rev-vdW-DF2 gives pyrite-type MnTe2 (remark: in its own antiferromagnetic order) a net magnetic moment μ of 0.00 Bohr magnetons per atom. r²SCANh gives orthorhombic YFeO3 (Pnma) (remark: in its own antiferromagnetic order) a net magnetic moment μ of 0.00 Bohr magnetons per atom. vdW-DF-cx gives Fe2Ge3 (iron germanide) (P-4c2, No. 116) a net magnetic moment μ of 0.00 Bohr magnetons per atom. r²SCAN+D3 gives tetragonal TiBe12 a net magnetic moment μ of 0.00 Bohr magnetons per atom. r²SCAN0 predicts that KEuPSe4 (P2_1/m, No. 11) has a net magnetic moment μ of 1.00 Bohr magnetons per atom. optB86b-vdW gives 1T-VSe2 (P-3m1) a net magnetic moment μ of 0.20 Bohr magnetons per atom. LAK predicts that zinc blende CuF has a net magnetic moment μ of 0.03 Bohr magnetons per atom. PBE+D3 gives cubic double perovskite Ba2YbTaO6 a net magnetic moment μ of 0.10 Bohr magnetons per atom. optB88-vdW predicts that rhombohedral BiFeO3 (remark: in its own antiferromagnetic order) has a net magnetic moment μ of 0.00 Bohr magnetons per atom. Measurements on BiFeO3 (perovskite) find a saturation moment per atom of 0.01 μB (in a saturating field, 5 K, weak ferromagnetism of canted antiferromagnet, epitaxial film, SQUID magnetometry). RPBE gives KEuGeS4 (P2_1, No. 4) a net magnetic moment μ of 0.86 Bohr magnetons per atom. optB88-vdW gives NiSO4 (Cmcm) (remark: in its own antiferromagnetic order) a net magnetic moment μ of 0.00 Bohr magnetons per atom. BLYP predicts that HgCr2S4 (Fd-3m) has a net magnetic moment μ of 0.86 Bohr magnetons per atom. In the lab, it shows a saturation moment per atom of 0.78 μB (spinel, in a saturating field, metamagnetic, spiral order in zero field). r²SCAN gives Fe2CoGa (F-43m) a net magnetic moment μ of 1.60 Bohr magnetons per atom. Experimentally, Fe2CoGa (L2_1, Fm-3m) has a saturation moment per atom of 1.27 μB. revPBE predicts that the Mn-Ga compound MnGa4 (Im-3m, No. 229) (remark: in its own antiferromagnetic order) has a net magnetic moment μ of 0.00 Bohr magnetons per atom. r²SCAN+D3 gives B2 CoAl (Pm-3m, No. 221) (remark: in its own antiferromagnetic order) a net magnetic moment μ of 0.00 Bohr magnetons per atom. vdW-DF-cx gives hexagonal FeGe (P6/mmm, No. 191) (remark: in its own antiferromagnetic order) a net magnetic moment μ of 0.00 Bohr magnetons per atom. When FeGe (cubic B20, P213) is measured, the saturation moment per atom is 0.5 μB. r²SCAN+D3 gives CdCr2S4 thiospinel (remark: D3 may have made this false) a net magnetic moment μ of 0.86 Bohr magnetons per atom. In the lab, it shows a saturation moment per atom of 0.86 μB (spinel). MS2 predicts that V4O7 (P-1) has a net magnetic moment μ of 0.55 Bohr magnetons per atom. vdW-DF-cx gives TaCl3 (tantalum chloride) (C2/m, No. 12) a net magnetic moment μ of 0.00 Bohr magnetons per atom. GGA-PBEsol gives beta1-Ni3Si a net magnetic moment μ of 0.00 Bohr magnetons per atom. LAK gives A15 Nb3Ir a net magnetic moment μ of 0.00 Bohr magnetons per atom. AM05 gives O'3-NaNiO2 (C2/m) (remark: in its own antiferromagnetic order) a net magnetic moment μ of 0.00 Bohr magnetons per atom. BLYP predicts that FeO (iron oxide) (Fm-3m, No. 225) (remark: in its own antiferromagnetic order) has a net magnetic moment μ of 0.00 Bohr magnetons per atom. LDA predicts that the Sc-Ni compound ScNi2 (Fd-3m, No. 227) has a net magnetic moment μ of 0.00 Bohr magnetons per atom. r²SCANh predicts that orthorhombic TbMnO3 (remark: in its own antiferromagnetic order; 4f moments left out) has a net magnetic moment μ of 0.00 Bohr magnetons per atom. GGA-PBE gives C15 LaRu2 (Fd-3m) a net magnetic moment μ of 0.00 Bohr magnetons per atom. revPBE predicts that TmPt3 (Pm-3m) (remark: 4f moments left out) has a net magnetic moment μ of 0.00 Bohr magnetons per atom. BLYP predicts that green phase BaTm2CuO5 (remark: in its own antiferromagnetic order; 4f moments left out) has a net magnetic moment μ of 0.00 Bohr magnetons per atom. GGA-PBEsol predicts that SrMn2As2 (P-3m1) (remark: in its own antiferromagnetic order) has a net magnetic moment μ of 0.00 Bohr magnetons per atom. r²SCAN+rVV10 gives orthorhombic EuF3 a net magnetic moment μ of 1.50 Bohr magnetons per atom. r²SCAN+D3 predicts that Mn2O3 (manganese oxide) (Pbca, No. 61) (remark: in its own antiferromagnetic order) has a net magnetic moment μ of 0.00 Bohr magnetons per atom. optB86b-vdW predicts that B2 YRh (Pm-3m, No. 221) has a net magnetic moment μ of 0.00 Bohr magnetons per atom.